DFT results

GaSiGe$_{2}$C$_{3}$N (Pm) by HISS+SOC => calculated electronic band gap 3.70 eV
Pt$_{2}$NiPdS$_{8}$ (P$\bar{1}$) by r²SCAN => D(E) averaged from about 0.4 eV below to about 0.4 eV above E$_{F}$ 0.240 states/eV per atom
Fe2Co (P-3m1), -1.2% biaxial strain in the (0001) plane by HSE06 => calculated electronic band gap 0.00 eV
La$_{2}$Au$_{6}$In (Fm$\bar{3}$m), on the lattice of Sr2Au6In by MS2 (remark: doubtful) => D(E) averaged from about 0.2 eV below to about 0.2 eV above E$_{F}$ 0.587 states/eV per atom
AlPd3 (Pm-3m) by r²SCAN => mass per unit volume 9.883 g cm⁻³, average distance from each atom to its closest neighbor 2.740 Å, lattice parameter a 3.875 Å, mean bond length between the Al site and its 12 nearest neighbours 2.740 Å
Cu$_{2}$FeAl (Fm$\bar{3}$m) by PET-OMat-S (machine-learned potential) (remark: not the ground state) => B$_{0}$ 122 GPa
LiLa2RuO6 (P21/c), -1% uniaxial strain along [100] by r²SCAN => volume per atom 12.2 Å³ per atom; vs measured: unstrained LiLa2RuO6 (P21/c): volume = 12.20 Å³/atom (diffraction)
SbAs$_{3}$Se$_{6}$ (P2$_{1}$/m), +1.6% uniaxial strain along [100] by PET-OMAD-S+D3(BJ) (machine-learned potential) => strain energy 0.955 meV per atom, σ$_{uniaxial}$ (tensile > 0) 0.859 GPa
InGaS$_{3}$ (P6$_{1}$), +2% biaxial strain in the (0001) plane by r²SCAN => strain energy 2.965 meV per atom, average in-plane stress (tensile positive) 1.063 GPa
In$_{3}$GaSb$_{4}$ (I$\bar{4}$2m), +2% uniaxial strain along [110] by PBEsol => calculated electronic band gap 0.00 eV
Al2SnTe (I-42d) by LAK => E$_{f}$ -0.11 eV/atom
PuNTe (P4/nmm), +3% biaxial strain in the (001) plane, other dimensions held by PBEsol+SOC => D(E) averaged from about 0.2 eV below to about 0.2 eV above E$_{F}$ 1.818 states/eV per atom, largest local spin magnetic moment μ$_{spin}$ 3.549 μB, largest magnitude of the atomic orbital moment μ$_{L}$ 1.493 μB
6H-SiC (P6$_{3}$mc) by MACE-MPA-0 (machine-learned potential) => B$_{0}$ 218 GPa; vs measured: bulk modulus = 226 GPa (6H polytype, single crystal, 300 K, single-crystal XRD in diamond anvil cell)
SiGe (P-6m2), -0.75% biaxial strain in the (10-10) plane by PET-MAD-S 1.6 (machine-learned potential) => softest optical mode frequency at q = 0 (negative if unstable) 65.13 cm^-1
Ir$_{3}$AgCu$_{4}$ (Cm), -0.5% biaxial strain in the (001) plane by HSE06 => calculated electronic band gap 0.00 eV
Sb$_{2}$S$_{7}$ (P$\bar{1}$), -2% biaxial strain in the (001) plane by PBEsol+D3(BJ) => calculated minimum vertical band gap 0.997 eV
Ba2CoCuN (P4/mmm), on the lattice of Ba2CoAuN by LAK (remark: doubtful) => largest local spin magnetic moment μ$_{spin}$ 1.758 μB
Ba$_{4}$AsTe$_{2}$I (I4/mmm), on the lattice of Ba4SbTe2I by r²SCAN => directionally averaged hole effective mass (harmonic mean) 0.601 m₀, polycrystalline shear modulus in the Voigt-Reuss-Hill approximation 15.42 GPa, isotropic Young's modulus in the Voigt–Reuss–Hill (VRH) scheme 38.08 GPa, C$_{11}$ 57.83 GPa, C$_{12}$ 7.94 GPa
MnCd$_{2}$ (P4/mmm), on the lattice of MnAl2 by LDA => D(E) averaged from about 0.2 eV below to about 0.2 eV above E$_{F}$ 0.875 states/eV per atom, spin polarization near the Fermi level -40.70 %, largest local spin magnetic moment μ$_{spin}$ 1.855 μB
In$_{2}$Sb$_{2}$Al$_{3}$As$_{7}$ (R3m) by r²SCAN => D(E) averaged from about 0.4 eV below to about 0.4 eV above E$_{F}$ 0.297 states/eV per atom
HfSi$_{3}$O$_{8}$ (C2/m) by LDA (remark: doubtful: it includes the strain energy of another functional's geometry) => E$_{f}$ -3.13 eV/atom
Cs$_{2}$Lu$_{2}$Bi$_{2}$S (I4/mmm) by SCAN+rVV10 (remark: doubtful: it includes the strain energy of another functional's geometry) => E$_{f}$ -1.14 eV/atom
WC (P63/mmc), on the lattice of WN by mBEEF => D(E) averaged from about 0.2 eV below to about 0.2 eV above E$_{F}$ 0.266 states/eV per atom
C$_{20}$H$_{16}$Cl$_{4}$Cu$_{4}$As$_{4}$ (P$\bar{1}$) by rVV10 => calculated minimum vertical band gap 1.452 eV